Simulation summary

We ran r²SCAN+rVV10 on Ba2Sn2Bi (Immm) and found that its shear modulus is 19 GPa and its Young's modulus is 48 GPa.

When CuHg2BS4 (I-4) is calculated with BSE on r²SCAN, the linear dichroism of the S K edge is 0.03 Mb and the depth of the S K edge's first peak under the conduction band by the Bethe-Salpeter equation is -0.9 eV.

When Sm5Ru2 (C2/c) is calculated with Meep, on r²SCAN, the wire-grid extinction ratio at 365 nm is 30.3 dB and the wire-grid transmittance at 365 nm is 68 %.

When Ga16Ru7Zr6 (Fm-3m) is calculated with DFT-r2SCAN, the formation energy is -0.52 eV/atom.

We ran r²SCAN+U on CaCu3Fe2Sb2O12 (Pn-3) and found that its density is 6.10 g/cm³ and its energy above competing phases is 9 meV/atom.

When spinel Co2MgO4(211) (spin-unpolarized) is calculated with DFT-r2SCAN (remark: may be polar), the surface energy is 2.39 J/m2.

We ran DFT-HSE06 on La2O5Zr (Pnma) and found that its computed band gap is 5.56 eV.

Measurements on Al2MgO4 (Fd-3m) find a thermal conductivity of 0.15 W/(cm K) (spinel, single crystal, 298 K). We ran DFT-HSE06 on Al2MgO4 spinel (Fd-3m) (temperature: 300) and found that its lattice thermal conductivity in its best direction at 300 K by the Boltzmann equation in HSE06 is 36.16 W/(m K), its mean lattice thermal conductivity with one isotope of each element at 300 K by the Boltzmann equation in HSE06 is 36.59 W/(m K), its share of the heat-carrying phonons' scattering that is by four-phonon collisions at 300 K by the Boltzmann equation in HSE06 is 3.0 %, its free path beyond which half of the heat is carried at 300 K by the Boltzmann equation in HSE06 is 88.3 nm, its lattice thermal conductivity along a at 300 K by the Boltzmann equation in HSE06 is 36.16 W/(m K) and its lattice thermal conductivity along b at 300 K by the Boltzmann equation in HSE06 is 36.16 W/(m K).

We ran r²SCAN+rVV10 on Ca4Nb6O19 (I23) and found that its net magnetic moment is 0.00 μB/atom.

When Ga4MnS8Zn (P-4) (temperature: 300, mass of: S, mass: 79.0) is calculated with Boltzmann equation in r²SCAN+rVV10, with S's mass set to 79 (remark: without scattering by spins), the lattice thermal conductivity along b at 300 K by the Boltzmann equation in r2SCAN, with one element's mass changed is 7.34 W/(m K) and the lattice thermal conductivity along c at 300 K by the Boltzmann equation in r2SCAN, with one element's mass changed is 10.16 W/(m K).

We ran DFT-r2SCAN on GeMoZr(101) (Pnma) and found that its work function is 3.67 eV.

When As2O12SZr2 (Pc) is calculated with r²SCAN+rVV10, the formation energy is -2.25 eV/atom.

As measured, Gd6WO12 (phase not stated) has a formation enthalpy of -6410.3 kJ/mol (298 K). We ran DFT-r2SCAN on Gd6WO12 (R-3) and found that its formation energy is -3.52 eV/atom.

Experiment gives F3O4PSn3 (R3) a volume of 17.34 Å³/atom (diffraction). We ran DFT-HSE06 on F3O4PSn3 (R3) and found that its volume is 18.4 Å³/atom.

When BaCdFP (P4/nmm) is calculated with DFT-HSE06, the computed band gap is 1.86 eV.

When Cu2NiO2 (C2/c) is calculated with r²SCAN+U, the free path beyond which half of the heat is carried at 300 K by the Boltzmann equation in r2SCAN+U is 15.0 nm and the share of the heat-carrying phonons' scattering that is by four-phonon collisions at 300 K by the Boltzmann equation in r2SCAN+U is 16.0 %.

We ran DFT-r2SCAN on ordered Zr0.75Ti0.25N (R-3m) and found that its spread of the superconducting gap over the Fermi surface in r2SCAN, with any correction for spin-orbit coupling is 36 %, its London penetration depth without defects in r2SCAN, with any correction for spin-orbit coupling is 38 nm, its coherence length without defects in r2SCAN, with any correction for spin-orbit coupling is 43 nm, its product of λ and the phonons' mean square energy in r2SCAN, with any correction for spin-orbit coupling is 1164 meV² and its logarithmic mean energy of the phonons that couple in r2SCAN, with any correction for spin-orbit coupling is 29.0 meV.

When SiW2 (I4/mcm) is calculated with DFT-r2SCAN, the highest zone-centre line's slope with pressure is 3.00 cm⁻¹ per GPa, the highest zone-centre line's Grüneisen parameter is 1.80, the highest Raman-active line's slope with pressure is 2.30 cm⁻¹ per GPa, the least Grüneisen parameter of a zone-centre line above 50 cm⁻¹ is 1.44, the bulk modulus under hydrostatic pressure is 300 GPa and the highest vibration at Γ, without the longitudinal shift is 499 cm⁻¹.

We ran DFT-r2SCAN on SrYScTe4 (Pnma) and found that its mean linear thermal expansion at 300 K in the full quasi-harmonic approximation by r2SCAN is 14.1 10⁻⁶/K and its share of the positive part of the expansion at 300 K that modes with a negative Grüneisen parameter cancel, by r2SCAN is 0.00 %.

When CaMg8(110) (I4/mmm) is calculated with DFT-r2SCAN, the surface energy is 0.68 J/m2.

When ordered Mg0.5Zn0.5Se (P-4m2) is calculated with DFT-r2SCAN, the density is 4.21 g/cm³, the energy above competing phases is 18 meV/atom and the cohesive energy is 3.20 eV/atom.

We ran DFT-r2SCAN on LiSc2O3 (Cmmm) and found that its density is 3.94 g/cm³, its energy above competing phases is 26 meV/atom, its cohesive energy is 6.24 eV/atom and its states at Fermi level is 0.21 per eV per atom.

We ran r²SCAN+rVV10 on Bi2O10Se3 (C2/c) and found that its bulk modulus is 43 GPa.

When ZnWO4 (P2/c) is measured, the thermal conductivity is 3.17 W/(m K) (along b, 300 K, steady-state longitudinal heat flow) and the thermal conductivity is 4.54 W/(m K) (along c, 300 K, steady-state longitudinal heat flow). We ran DFT-r2SCAN on ZnWO4 (P2/c) and found that its lattice thermal conductivity along a at 300 K by the Boltzmann equation in r2SCAN is 4.17 W/(m K), its lattice thermal conductivity along b at 300 K by the Boltzmann equation in r2SCAN is 2.60 W/(m K), its lattice thermal conductivity along c at 300 K by the Boltzmann equation in r2SCAN is 6.37 W/(m K), its free path beyond which half of the heat is carried at 300 K by the Boltzmann equation in r2SCAN is 12.1 nm, its mean lattice thermal conductivity with one isotope of each element at 300 K by the Boltzmann equation in r2SCAN is 4.41 W/(m K) and its share of the heat-carrying phonons' scattering that is by four-phonon collisions at 300 K by the Boltzmann equation in r2SCAN is 7.9 %.

When orthorhombic O3PrSc is calculated with DFT-HSE06, the formation energy is -3.61 eV/atom.

We ran r²SCAN+rVV10 on GeSi2Te6 (C2/c) and found that its lattice thermal conductivity in its best direction at 300 K by the Boltzmann equation in r2SCAN is 1.12 W/(m K).

When B2C5Th4 (C2/m) is calculated with DFT-r2SCAN, the volume is 15.7 Å³/atom.

When Cu2MgIn2S5 (Cm) is calculated with ensemble Monte Carlo (on r²SCAN's valleys corrected by HSE06), the fall of the electrons' velocity between the field of its maximum and twice that field is 24 %, the maximum drift velocity of electrons is 1.75 10⁷ cm/s, the field at which electrons reach 90% of their maximum velocity is 29 kV/cm, the electron mobility along the field by Monte Carlo is 920 cm²/(V s), the field at the electrons' peak velocity is 41 kV/cm and the mean energy of electrons at 100 kV/cm is 0.656 eV.

When Sr3Lu4O9 (R32) is calculated with r²SCAN+rVV10, the formation energy is -3.54 eV/atom.

We ran DFT-PBEsol on V2BC (Cmcm) and found that its volume is 8.9 Å³/atom.

We ran r²SCANh on Ba2HN (R-3m) and found that its computed band gap is 1.94 eV.

We ran Slack's formula on r²SCAN+U's elastic constants on double perovskite Ba2NiMoO6 (Fm-3m) and found that its lattice thermal conductivity at 300 K by Slack's formula is 11.5 W/(m K).